formula  symmetry  system  method  volume per atom [Å³/atom]  lab value
VW2MoSi8  P2/m  +2% (010) biaxial strain  r2SCAN meta-GGA  13.7  -
SiGe5P8  Pm  -  DFT (PBEsol)  22.2  -
YRu2Si2  I4/mmm  -  DFT (PBEsol)  16.3  -
Ga2Al2SbAs3  Amm2  +0.75% uniaxial strain along [010]  PET-OMat-S (machine-learned potential)  25.3  -
antifluorite K2Se  -  -  r2SCAN+D4  37.4  volume = 37.69 Å³/atom (diffraction)
Sb  Im-3m  -  PBE+D3(BJ)  25.6  Sb (R-3m): volume = 30.21 Å³/atom (299 K, diffraction)
PbGe3Se3Te  P4/mmm  -  MACE-MPA-0 (machine-learned potential)  26.0  -
PbBe2Ge2  P4/nmm  under uniaxial strain of +4.5% in the [100] direction  DFT-LDA  16.4  -